Computed values

We ran r2SCAN+U on Ni7(PO4)6 [P-1] (remark: without scattering by electrons or spins; metallic, and in good metals electrons carry most of the heat; the lattice part leaves out scattering by electrons, so may be too high) and found that its κph,a (300 K, r2SCAN+U BTE) is 2.89 W m-1 K-1, its r2SCAN+U phonon thermal conductivity in the b direction at 300 K from the Boltzmann transport equation is 2.45 W m-1 K-1, its c-axis lattice thermal conductivity at 300 K from the Boltzmann transport equation with r2SCAN+U is 2.29 W m-1 K-1, its maximum directional κL at 300 K from the r2SCAN+U phonon Boltzmann transport equation is 2.90 W m-1 K-1 and its average lattice thermal conductivity of the isotopically pure crystal at 300 K (BTE, r2SCAN+U) is 2.48 W m-1 K-1.
Experimentally, Ba3V2O8 (R-3m) has a volume of 15.88 Å³/atom (diffraction). We ran r2SCANh on rhombohedral Ba3V2O8 [R-3m] and found that its average volume per atom is 15.8 A^3/atom.
When the (113) surface of TiCuSiAs [P4/nmm] is calculated with DFT (r2SCAN), the surface energy per unit area is 1.38 J m-2.
We ran DFT (r2SCAN) on monoclinic Ba3Pt2O7 [Cc] and found that its formation enthalpy is -1.85 eV per atom.
We ran DFT (r2SCAN) on the (11-22) surface of hexagonal V5Si3N [P6_3/mcm] and found that its surface energy per unit area is 2.26 J m-2.
When Sr2AuSb [Fm-3m] is calculated with r2SCAN+rVV10, the crystallographic density Dx is 6.82 g/cm³, the formation energy ΔEcp relative to the most competing phases is 16 meV per atom and the atomization energy per atom is 3.68 eV per atom.
When CrAsS3 [P-1] is calculated with r2SCAN+rVV10 (remark: the magnetic order is undecided), the net magnetic moment μ is 0.60 μB/atom.
When full-Heusler ScPd2Sn is calculated with DFT (r2SCAN), the formation enthalpy is -0.89 eV per atom.
We ran r2SCAN+rVV10 on monoclinic Sn4SiS6 [Cc] and found that its crystallographic density Dx is 4.05 g/cm³ and its atomization energy per atom is 3.89 eV per atom.
We ran r2SCAN+rVV10 on orthorhombic NaGaTeSe [I2_12_12_1] and found that its shear elastic modulus is 7 GPa and its tensile modulus is 20 GPa.
We ran an optimally tuned hybrid (PBE-based) on Mg2CdS3 [Fdd2] and found that its optimally tuned short-range exact-exchange fraction is 34.9 % and its WF spread Ω for the orbital used to tune the hybrid is 2.40 Å².
We ran hybrid DFT (HSE06) on BiTiNbO6 [P1] and found that its computed E_gap is 3.84 eV.
We ran r2SCAN, Reuss's bound at 300 K on tetragonal CuAlTe2 [I-42d] and found that its r2SCAN Reuss-averaged bulk modulus at 300 K is 53.9 GPa.
We ran DFT (r2SCAN) on monoclinic Ca2TaMoO6 [P2_1/m] and found that its formation enthalpy is -2.96 eV per atom.
When trigonal Zr2Te3 [P-31c] is calculated with DFT (r2SCAN), the average volume per atom is 28.9 A^3/atom.
We ran TASK on Hf3WN6 [Cmc21] and found that its computed E_gap is 2.46 eV.
We ran DFT (r2SCAN) on monoclinic GaAl2P3 [Cc] and found that its net magnetic moment μ is 0.00 μB/atom.
When rhombohedral ZnGaPS [R3m] is calculated with r2SCANh (remark: without LO-TO splitting), the top zone-centre optical mode is 379 1/cm.
We ran evGW0 on trigonal Mg2ZnO3 [P-3m1] and found that its computed E_gap is 6.27 eV.
When Ti2Ta3Mo4 [I4/mmm] is calculated with DFT (r2SCAN), the crystallographic density Dx is 11.36 g/cm³, the formation energy ΔEcp relative to the most competing phases is 30 meV per atom, the atomization energy per atom is 6.30 eV per atom and the density of states at the Fermi level is 0.82 per eV per atom.
When tetragonal ordered Mg0.5Hg0.25Cd0.25S [I-42m] is calculated with AMSET without the carriers' screening of phonons (r2SCAN's bands fitted to HSE06's, with spin-orbit coupling), the μh (AMSET, 600 K) is 4 cm2/V·s, the AMSET power factor S²σ at optimal hole doping at 600 K is 8.2 μW/(cm K²), the Seebeck coefficient calculated with AMSET at 600 K and a hole concentration of 10¹⁹ cm⁻³ is 494 μV/K, the figure of merit zT at 600 K and optimal hole doping, using an assumed value of κl is 0.35, the AMSET-calculated p-type mobility at 600 K along the axis with the second-highest mobility is 4 cm2/V·s and the Fröhlich scattering rate for holes in the pristine material at 600 K is 373.2 per ps.
When monoclinic Ca3Ac2Ge4 [P2_1/c] is calculated with hybrid DFT (HSE06), the computed minimum direct energy gap is 0.61 eV.
When KEr4Ge4 [Pnma] is calculated with DFT (r2SCAN) (remark: 4f moments left out), the net magnetic moment μ is 0.00 μB/atom.
Experiment gives Ba(Y0.5Ta0.5)O3 (alloy, Fm-3m) a static permittivity of 33 (ceramic, at microwave frequency). We ran r2SCAN0 on tetragonal Ba2YTaO6 [I4/m] and found that its ε(0) is 31.8.
We ran r2SCAN+rVV10, from the Fermi surface on PdZnIn [Pnma] and found that its mean free-carrier plasma frequency ωpl is 6.48 eV.
We ran DFT (r2SCAN) on the (211) surface of cubic MnPd2As [Fm-3m] and found that its work function φ is 4.63 eV.
When monoclinic Bi5S7 [C2/m] is calculated with r2SCAN+rVV10, the width of the transparency window above the lowest plasmon is 0.00 eV, the spectral width of the hyperbolic region is 0.00 eV, the C*ab is 7, the CIE L* is 71, the CIELAB a* is -1 and the color coordinate b* is -7.
We ran r2SCAN+U on Li3Ni5O10 [P1] (remark: without scattering by spins) and found that its κph,a (300 K, r2SCAN+U BTE) is 12.35 W m-1 K-1, its r2SCAN+U phonon thermal conductivity in the b direction at 300 K from the Boltzmann transport equation is 6.14 W m-1 K-1, its c-axis lattice thermal conductivity at 300 K from the Boltzmann transport equation with r2SCAN+U is 7.36 W m-1 K-1, its maximum directional κL at 300 K from the r2SCAN+U phonon Boltzmann transport equation is 13.55 W m-1 K-1 and its average lattice thermal conductivity of the isotopically pure crystal at 300 K (BTE, r2SCAN+U) is 9.66 W m-1 K-1.
When Ti3AlC2 MAX phase is calculated with r2SCAN+rVV10, the net magnetic moment μ is 0.00 μB/atom.
When orthorhombic ThCu2As2 [Pnma] is calculated with DFT (r2SCAN), the formation enthalpy is -0.76 eV per atom.
When Mg2SnGeN4 [Pc] (temperature: 300, grain: 20, mass of: Ge, mass: 24.3) is calculated with Boltzmann equation in the hybrid HSE06, with Ge's mass set to 24.3, the κl,avg (grain size 20 nm, T = 300 K, BTE/HSE06, mass of one species changed) is 5.91 W m-1 K-1.
We ran r2SCAN+rVV10 on tetragonal La10Sn4O3 [I4/mmm] and found that its shear elastic modulus is 34 GPa and its tensile modulus is 87 GPa.